Calculations on Pb substituting for Ni in HfNi2Si2 (I4/mmm) (10% Pb) with rVV10 yield a DOS near EF (about ±0.4 eV) of 0.412 states/eV per atom.
With DFT-LDA, we obtain for BaSnO2 (Pmmn) a hole conductivity effective mass (directional harmonic mean) of 1.564 m0.
With r2SCAN meta-GGA, we obtain for sulfur on the selenium site (site 1 of 2) in MgScSe2 (R3m) (1 in 14) a unit cell dimension a of 3.765 Å, a unit-cell edge length c of 19.94 Å, a ⟨d⟩ from the doped site to its 6 NNs of 2.666 Å and a per-atom volume change ΔV/V0 of -0.921 %.
Calculations on a (100)-oriented slab of CrP (about 9 Å thick, with V for the outermost Cr) with HSE06 hybrid DFT yield a theoretical VBM–CBM gap of 0.0 eV.
With HSE06 hybrid DFT, we obtain for antimony on the tin site in PbSnO3 (R-3) (1 in 8) a theoretical largest gap near EF of 3.793 eV and a theoretical HOMO-LUMO gap of 0.000 eV. Experimentally, undoped PbSnO3 (Fd-3m) has a band gap of 2.8 eV (powder, UV-vis diffuse reflectance).
With HISS, we obtain for a 2D form of ErSeI (Pmmn) (2 layers) (remark: not the ground state) a max. atomic spin moment ms of 3.000 Bohr magnetons.
Calculations on MgSc2In (Pmmm) with SG4 (remark: doubtful: it includes the strain energy of another functional's geometry) yield an E_form of -0.3 eV per atom.
Calculations on Co3Pd2Ni3 (R3m) with DFT (PBEsol) yield an E_form of 0.1 eV per atom.
With r2SCAN meta-GGA, we obtain for a neutral aluminum vacancy defect (site 1 of 6) in NiCu3Al6 (P3m1) (30-atom cell) a mean outward relaxation of the nearest neighbours around the defect of -0.034 Å and a maximum host-atom displacement Δr_max of 0.156 Å.
With AM05, we obtain for a (010)-oriented Mg2AgInS4 surface (Cm) (4.1 Å film) an ionization potential (IP) of 5.8 eV.
With HSE06 hybrid DFT, we obtain for the (10-11) surface of Ba2Au3 (R-3m) (12.2 Å film) (remark: doubtful: it includes the strain energy of another functional's geometry) an E_surf of 0.6 J/m^2.
Calculations on a (11-20)-oriented Co2BiO6 surface (P-31m) (9.7 Å film) with r2SCAN meta-GGA yield a mean nearest-neighbour distance of 1.825 Å, a geometric slab thickness excluding atomic radii of 9.177 Å and a shortest interatomic distance of 1.653 Å.